First-principles data

hybrid DFT (HSE06) predicts that Eu2 O2 Se1 in P-3m1 (+1.5% [11-20] uniaxial strain) has a total magnetic moment per atom of 2.4 μB/atom.

B3PW91 predicts that Cu1 O6 V2 in Amm2 has a total magnetic moment per atom of 0.1 μB/atom.

SCAN predicts that Mo1 O8 Ti2 Zr1 in P422 has a total magnetic moment per atom of 0.2 μB/atom.

DFT (PBEsol) predicts that Ni3 Pd3 V2 in Fmmm (keeping the V<sub>2</sub>Pd<sub>3</sub>Au<sub>3</sub> lattice) has a total magnetic moment per atom of 0.3 μB/atom.

HSEsol predicts that CoPtPd2 in I-4m2 has a total magnetic moment per atom of 0.8 μB/atom.

DFT (r2SCAN) gives B1 Ir3 Sm1 in Pm-3m a total magnetic moment per atom of 1.0 μB/atom.

DSH predicts that Cr1 F6 Li2 Na1 in R-3 has a total magnetic moment per atom of 0.3 μB/atom.

revTPSS predicts that Au2 Mn1 Pd9 in P4/mmm has a total magnetic moment per atom of 0.5 μB/atom.

DFT (PBEsol) gives Co2 Fe1 Ni1 Pt4 in P2/m (ε<sub>biax</sub> = +1% in the (100) plane, all other strains zero) a total magnetic moment per atom of 1.1 μB/atom.

MS2 gives PbSb2O6-type MnSb<sub>2</sub>O<sub>6</sub> a total magnetic moment per atom of 0.6 μB/atom. Experiment gives it a saturation moment per atom of 0.5444 μB (powder, in a saturating field, 2.4 K, pulsed-field magnetisation up to 25 T).

DFT-LDA predicts that Al1 Mn5 Tl2 in I4/mmm (remark: not the ground state) has a total magnetic moment per atom of 1.2 μB/atom.

DFT (PBEsol) gives Cr2 Cu1 Ni1 in P4/mmm a total magnetic moment per atom of 0.0 μB/atom.

HISS predicts that Co9 Ni1 Ta2 in P4/mmm (remark: doubtful: the cell isn't fully relaxed) has a total magnetic moment per atom of 1.1 μB/atom.

MGGAC gives Au1 Co3 N1 in P-4m2 (remark: not the ground state) a total magnetic moment per atom of 0.0 μB/atom.

hybrid DFT (HSE06) predicts that Cl5 Mo1 O1 Rb2 in I4mm (-1% equibiaxial strain in (110)) has a total magnetic moment per atom of 0.1 μB/atom.

rev-vdW-DF2 gives Cl2 Cr1 F1 in Immm a total magnetic moment per atom of 0.8 μB/atom.